With DFT (PBE), we obtain for FeCuNi2 (P2/m) a Cu–neighbour distance averaged over the 12 closest atoms of 2.527 Å.

Calculations on CdMnO2 (P3m1) with DFT (LDA) (remark: not the ground state; doubtful) yield a maximum local spin moment of 3.617 μB.

Calculations on HgZnSiSe2S2 (C2) (m/n superlattice, m = 1, n = 1) with DFT (PBEsol) yield an E_f of -0.49 eV atom⁻¹.

With DFT (PBE), we obtain for an atomically thin sheet of Tl2O (bilayer, 180° twist, Tl on top of Tl) a computed band-gap energy of 0.61 eV.

Calculations on HfZrSeSTe2 (Pm) (m/n superlattice, m = 1, n = 1) with PBE+D3(BJ) yield a Se–neighbour distance averaged over the 3 closest atoms of 2.660 Å and a S–neighbour distance averaged over the 3 closest atoms of 2.540 Å.

With PBE+D3(BJ), we obtain for a sheet of In2TeSe (two layers, parallel, Se over Te) a computed min. direct gap of 0.861 eV.

With TPSS, we obtain for MgFeS2O8 (C2/m) (m/n superlattice, m = 1, n = 1) a net magnetization of 0.33 μB/atom.

With HSE06@PBE, we obtain for a sheet of HfS2 (two layers, turned 180°, S over S) an E_vac − E_VBM of 6.87 eV.

With SCAN, we obtain for GeSi2C3 (P63mc) an effective mass of electrons of 0.45 mₑ.

Calculations on layered hexagonal AlN (P63/mmc) with DFT (PBE) yield a cell volume per atom of 9.9 Å³/atom. As measured, AlN (P63mc) has a volume of 10.43 Å³/atom (diffraction).

With PBE+D3(BJ), we obtain for an atomically thin sheet of GaSe an a-axis lattice constant of 3.776 Å, an average nearest-neighbor distance of 2.469 Å and a vertical height h between the lowest and highest atoms of 4.835 Å.

With PBE+D3, we obtain for an atomically thin sheet of InGaS2 (bilayer, 180° twist, S above a hollow site) (remark: doubtful) an EA of 4.83 eV.

With DFT (PBEsol), we obtain for Fe2CoNiB4 (Pm) (m/n superlattice, m = 1, n = 1) a mean density of states in a window of roughly ±0.4 eV centred on EF of 0.583 states/eV per atom, a spin polarisation of the electronic states near the Fermi level of -38.15 % and a maximum local spin moment of 0.846 μB.

With PET-OMat-S (machine-learned potential), we obtain for Ti4Ta2AlCrC4 (P-6m2) (m/n superlattice, m = 1, n = 1) a cell volume per atom of 12.8 Å³/atom.

With PET-OMat-S (machine-learned potential), we obtain for MnCrNi2As2 (Pm) (2 + 2 superlattice) a Voigt–Reuss–Hill shear modulus of 24.66 GPa and a Hill-averaged Young's modulus of 68.86 GPa.

With DFT (LDA), we obtain for an atomically thin sheet of GeSSe (bilayer, 180° twist, S on top of S) an interlayer binding energy Eb of the two sheets of 0.203 J m⁻².

Calculations on FeNiB2 (Amm2) with DFT (PBE) yield a net magnetization of 0.28 μB/atom.

Calculations on a sheet of VTe2 with hybrid DFT (HSE06) yield an E_vac − E_VBM of 5.23 eV.

Calculations on RbCaYTe3 (Cmcm) with DFT (PBE) yield a cell volume per atom of 40.3 Å³/atom.

With WC, we obtain for Pt2NiPdGe2Si2 (Pm) (1 + 1 superlattice) a mean density of states in a window of roughly ±0.4 eV centred on EF of 0.294 states/eV per atom.

With DFT (r2SCAN), we obtain for Si3Ge3Sn2 (Pm) (m/n superlattice, m = 1, n = 1) an E_f of 0.12 eV atom⁻¹.

Calculations on CoPtNi2Cu2 (P3m1) (m/n superlattice, m = 2, n = 2) with DFT (PBEsol) yield a cell volume per atom of 11.7 Å³/atom.

Calculations on ferroelectric LiTaO3 with DFT (PBEsol) (remark: doubtful) yield an effective mass of electrons of 0.93 mₑ.

Calculations on an atomically thin sheet of MoSe2 (bilayer, 180° twist, Se on top of Se) with DFT (LDA) yield an EA of 4.12 eV.

With r2SCAN+rVV10, we obtain for a sheet of C (two layers, parallel, C over C) (remark: doubtful) an interlayer binding energy Eb of the two sheets of 0.298 J m⁻².

With r2SCAN+rVV10, we obtain for Sn2Ge2SSeTe2 (Pm) (4 + 4 superlattice) an E_f of -0.23 eV atom⁻¹.

Calculations on a sheet of ScGe2SbS5 (two layers, parallel, S over Sc) with r2SCAN+rVV10 yield an interlayer binding energy Eb of the two sheets of 0.280 J m⁻².

Calculations on an atomically thin sheet of CoCl2 (parallel-stacked bilayer, Cl on top of Cl) with LDA+U yield a maximum local spin moment of 2.640 μB.

Calculations on Cu2ZnSnSe2S2 (P-4) (m/n superlattice, m = 2, n = 2) with PET-MAD-S 1.6 (machine-learned potential) yield a bulk modulus B0 of 65 GPa.

Calculations on an atomically thin sheet of GeC (bilayer, parallel stacking, C over Ge) with hybrid DFT (HSE06) (remark: doubtful) yield an E_vac − E_VBM of 5.00 eV.

Calculations on Cd3ZnS2TeSe (Pm) (1 + 1 superlattice) with DFT (PBE) yield a directionally averaged hole effective mass (harmonic mean) of 0.195 mₑ.

Calculations on NbMoSe2S2 (P-6m2) (m/n superlattice, m = 4, n = 4) with PBE+D3(BJ) yield a computed band-gap energy of 0.00 eV.